1. Ti-Nb-Ru-Al compound TiNbRu4Al2 [R-3m, No. 166]: PBE heat of formation -0.71 eV atom⁻¹
2. SnSi7 [R3m], on the lattice of GeSi7: GFN1-xTB (tight binding) density of states within about 0.2 eV of the Fermi energy 0.077 states/eV per atom
3. VTaC2 [P4/mmm]: PBE (remark: without LO-TO splitting) highest Γ-point phonon frequency 676 cm⁻¹
4. Co2ReGa [Fm-3m]: PBEsol (remark: doubtful) density of states within about 0.2 eV of the Fermi energy 0.997 states/eV per atom, arithmetic mean of the Voigt and Reuss shear moduli 42.45 GPa, polycrystalline Young's modulus (Hill) 120.3 GPa, VRH Poisson's ratio 0.417
5. bismuth iron aluminum oxide (Bi2FeAlO6) [Pmm2, No. 25], +1% biaxial strain parallel to (001): rev-vdW-DF2 (remark: not the ground state) lattice constant a 3.724 Å, cell parameter along the b axis 7.438 Å, c-axis length 4.651 Å, crystallographic density D_x 7.692 g/cm³, mean nearest-neighbour distance 1.951 Å, minimum first-shell coordination distance d_min of Bi 2.321 Å
6. barium hafnium lead oxide (Ba2HfPbO6) [P4/mmm, No. 123], +1% biaxial strain parallel to (001): PET-MAD-S 1.6+D3(BJ) (machine-learned potential) mean atomic volume 15.3 Å^3/atom
7. WMoS3Te [Imm2], -1.5% biaxial strain in the (010) plane: LDA theoretical smallest valence-to-conduction band gap at the same k-point 0.759 eV
8. Cd6Se5Te [R3, No. 146], -1% strain applied along the [0001] axis: MACE-MPA-0 (machine-learned potential) strain energy per atom 0.513 meV per atom, σ (uniaxial, tension positive) -0.523 GPa
9. calcium iron oxide (CaFe4O7) [C2/c, No. 15]: r2SCAN largest on-site spin moment 3.980 Bohr magnetons
10. GaBPSb [R3m]: MACE-MPA-0 (machine-learned potential) bulk modulus B 53 GPa
11. InGa2P2Sb [Imm2, No. 44], lattice parameters set to InGa2As2Sb values: PBEsol mean nearest-neighbour distance 2.498 Å, average distance from the P site to its 4 nearest neighbors 2.503 Å
12. 3C-GeC, +3.6% strain along the [111] axis, no transverse cell relaxation: GFN1-xTB (tight binding) frequency of the lowest Γ-point optical mode (negative values denote imaginary frequencies) 537.9 cm⁻¹
13. novgorodovaite (CaCH2O3Cl): r2SCAN theoretical band-gap energy 4.02 eV
14. barium strontium titanium oxide (BaSrTi2O6) [R3m, No. 160], (0001) biaxial strain, ε_∥ = +1.5%, ε_⊥ = 0: PBEsol mean nearest-neighbour distance 2.054 Å, minimum first-shell coordination distance d_min of Ba 2.751 Å, longest center-to-vertex distance in the Ba coordination polyhedron 2.873 Å
15. strontium lanthanum bismuth oxide (Sr2LaBiO6) [P4/mmm, No. 123]: vdW-DF2 (remark: doubtful) density of states within about 0.2 eV of the Fermi energy 0.277 states/eV per atom
16. Ba3GaPO7 [P63mc, No. 186]: r2SCAN heat of formation -2.84 eV atom⁻¹
17. CeAlGe [I41md], -1.5% uniaxial strain along [100]: SevenNet-l3i5 (machine-learned potential) mean atomic volume 22.2 Å^3/atom
18. KF [Fm-3m], +1% uniaxial strain along [001]: PBEsol CBM effective mass 0.54 mₑ
19. vanadium niobium nitride (VNbN2) [Pmm2, No. 25]: PET-OMAD-S (machine-learned potential) heat of formation -1.31 eV atom⁻¹
20. ordered Sn0.5Ge0.25Si0.25 [Pmm2, No. 25], -0.75% biaxial strain parallel to (100): PET-OMAD-S (machine-learned potential) strain energy per atom 0.976 meV per atom, average in-plane stress (tensile positive) -0.739 GPa
21. SbBP2 [P3m1, No. 156]: rev-vdW-DF2 density of states within about 0.4 eV of the Fermi energy 0.273 states/eV per atom
22. Hf3Zr2N5 [R-3m]: MACE-MPA-0 (machine-learned potential) frequency of the lowest Γ-point optical mode (negative values denote imaginary frequencies) 70.63 cm⁻¹
23. GaAlAsSb [Pmm2]: PBEsol arithmetic mean of the Voigt and Reuss shear moduli 34.13 GPa, polycrystalline Young's modulus (Hill) 86.10 GPa
24. Co3O4 [Fd-3m], -4.5% biaxial strain in the (001) plane: PET-OMat-S (machine-learned potential) strain energy per atom 28.78 meV per atom, average in-plane stress (tensile positive) -11.60 GPa
25. tetragonal WSi2 [I4/mmm], +2% uniaxial strain along [001]: PET-OMat-S (machine-learned potential) strain energy per atom 7.064 meV per atom, σ (uniaxial, tension positive) 8.089 GPa
26. wurtzite ZnS [P63mc], -2.4% biaxial strain in the (11-20) plane: Stillinger-Weber (force field) mean atomic volume 19.4 Å^3/atom [experimental value: unstrained ZnS (P63mc): volume = 19.81 Å³/atom (diffraction)]
27. Co-Al compound CoAl3 [Pm-3m, No. 221], +1.5% strain applied along the [111] axis: PBE (remark: without LO-TO splitting) highest Γ-point phonon frequency 412 cm⁻¹
28. iron telluride (FeTe) [Fm-3m, No. 225]: rev-vdW-DF2 (remark: not the ground state) magnetization M 1.30 μB per atom
29. hafnium titanium vanadium silicide (Hf2TiVSi4) [Pmm2, No. 25]: r2SCAN theoretical band-gap energy 0.00 eV
30. gallium sulfide (GaS), 2D sheet, lattice parameters set to GaSe values: PBE IP 6.03 eV
31. ordered AlSb0.25As0.75 [Pmm2, No. 25]: GFN1-xTB (tight binding) frequency of the lowest Γ-point optical mode (negative values denote imaginary frequencies) -26.13 cm⁻¹
32. Cd3ZnS3Se [Pm]: LDA theoretical smallest valence-to-conduction band gap at the same k-point 1.269 eV